According to LDA, In2GaAlSb4 (space group Pmm2) has a ΔEf of -0.12 eV atom⁻¹.

According to PBEsol, ordered HgSe0.5Te0.5 (space group R3m) (+1.5% biaxial strain in the (11-20) plane) has an atomic volume of 32.1 A^3/atom.

At the r2SCAN level, TaTiNb4Si4 (space group P4/m) (-0.5% biaxial strain in the (001) plane) shows an ε⊥ (normal to the (001) plane) of 0.386 %.

At the TASK level, KRhSe2 (space group R3m) shows a me* of 0.49 mₑ.

According to r2SCAN+rVV10, TaOI2 (space group C2/m) (remark: doubtful: it includes the strain energy of another functional's geometry) has a ΔEf of -1.68 eV atom⁻¹.

According to HSE06, Hg2InAlI4 (space group P1) (+2.25% biaxial strain in the (001) plane) has a computed band gap Eg of 2.64 eV.

According to HSE06, HgGa4P4Te (space group R3m) (-1.2% biaxial strain in the (0001) plane) has an atomic volume of 22.3 A^3/atom.

At the LDA level, BaPdAg2 (space group R-3m) (remark: doubtful: it includes the strain energy of another functional's geometry) shows a ΔEf of -0.18 eV atom⁻¹.

According to r2SCAN, CaTi2N3 (space group Immm) has an electrical resistivity at 300 K of 48.1 μΩ-cm.

At the r2SCAN+D3(BJ) level, ordered Hf0.5Zr0.5S2 (space group P-3m1) (+0.75% biaxial strain in the (0001) plane) shows an ε⊥ (normal to the (0001) plane) of -0.336 %.

At the PBEsol level, InSbTe4 (space group C2/m) shows a Debye temperature from elastic wave velocities of 125.9 K.

According to r2SCAN, Mg2Ir3Zn3 (space group Amm2) has a density of states N(E) averaged over approximately EF ± 0.2 eV of 0.476 states/eV per atom.

At the HISS+SOC level, Mo2RuNi (space group I4/mmm) shows a density of states N(E) averaged over approximately EF ± 0.2 eV of 0.395 states/eV per atom and a ⟨vF⟩ of 8.396 10⁵ m/s.

At the PET-OMat-S (machine-learned potential) level, Ca2MnO3 (space group P-3m1) shows a second-order elastic constant C44 of 61.29 GPa, a ν_VRH of 0.266, a longitudinal sound velocity vl (polycrystalline) of 7.145 km s⁻¹, a polycrystalline shear wave velocity of 4.036 km s⁻¹ and a Debye temperature from elastic wave velocities of 566.1 K.

According to PET-MAD-S 1.6 (machine-learned potential), Pt5Ag3 (space group R-3m) has a second-order elastic constant C44 of 31.87 GPa, a ν_VRH of 0.361, a longitudinal sound velocity vl (polycrystalline) of 3.879 km s⁻¹, a polycrystalline shear wave velocity of 1.810 km s⁻¹ and a Debye temperature from elastic wave velocities of 241.1 K.

In experiments on CaMoO4 (I41/a), the volume is 12.98 Å³/atom (diffraction). According to PBEsol, CaMoO4 (space group Cmcm) has an atomic volume of 14.5 A^3/atom.

At the HSE06 level, Ga2In2AlN5 (space group R-3m) shows an atomic volume of 10.4 A^3/atom.

At the PBEsol level, Cd3SbBr2Cl (space group Pm) shows a longitudinal sound velocity vl (polycrystalline) of 2.287 km s⁻¹, a polycrystalline shear wave velocity of 1.156 km s⁻¹ and a Debye temperature from elastic wave velocities of 115.7 K.

At the evGW0@r2SCAN level, Ag2HfI6 (space group R-3) shows a computed lowest direct band-gap energy E_dir of 3.052 eV.

At the r2SCAN level, chalcopyrite MgSnAs2 shows a computed band gap Eg of 0.98 eV.

According to HSE06+D3(BJ), CdCl2 (space group P3m1) has a lowest Γ-point phonon frequency excluding acoustic modes (imaginary reported as negative) of 21.44 cm⁻¹.

According to r2SCAN, Mg3BN3 (space group P4/mmm) (-2% biaxial strain in the (001) plane) (remark: doubtful: two programs disagree under PBEsol) has a lattice thermal conductivity in the c direction at 300 K of 18.04 W/mK.

According to HSE06, K2BiIO6 (space group Fm-3m) (remark: doubtful: two programs disagree under PBEsol) has a ΔEf of -1.08 eV atom⁻¹.

According to r2SCAN+SOC, SrCaPd2Ga2 (space group P-3m1) has a ΔEf of -0.70 eV atom⁻¹.

According to HISS+SOC, Ba2LaNbO6 (space group R-3) has a computed lowest direct band-gap energy E_dir of 5.452 eV.

According to r2SCAN+SOC, ZrCu5Sb (space group P4/mmm) has a density of states N(E) averaged over approximately EF ± 0.2 eV of 0.585 states/eV per atom.

According to PBEsol, Cs2NaIrO6 (space group Fm-3m) has a lowest Γ-point phonon frequency excluding acoustic modes (imaginary reported as negative) of 80.20 cm⁻¹, a lattice thermal conductivity at 300 K, averaged over x, y and z of 2.038 W/mK and an average lattice thermal conductivity of the isotopically pure crystal at 300 K of 2.040 W/mK.

According to r2SCAN, Ag5Al (space group P-62m) has an atomic volume of 16.8 A^3/atom.

At the PET-MAD-S 1.6+D3(BJ) (machine-learned potential) level, 2H-WS2 (space group P63/mmc) shows a lowest Γ-point phonon frequency excluding acoustic modes (imaginary reported as negative) of 28.31 cm⁻¹.

Measurements on unstrained TiSi2 (Fddd) find a plasma energy of 4.2 eV (optical). According to PBEsol, C54-TiSi2 (+2.4% uniaxial strain along [001]) has a density of states N(E) averaged over approximately EF ± 0.2 eV of 0.386 states/eV per atom, a ħω_p (directional average) of 5.084 eV, a ρ × λ (directional average) of 11.97 10⁻¹⁶ Ω m² and a uniaxial stress σ (positive in tension) of 8.888 GPa.

At the r2SCAN level, LaIrGa3 (space group I4mm) (on the lattice of LaNiGa3) (remark: without LO-TO splitting) shows a maximum zone-center phonon frequency (no LO-TO splitting) of 255 cm⁻¹.

According to PBEsol, SrZrCo2 (space group P4/mmm) (on the lattice of CaZrCo2) has a magnetic moment per atom of 0.09 μB/atom.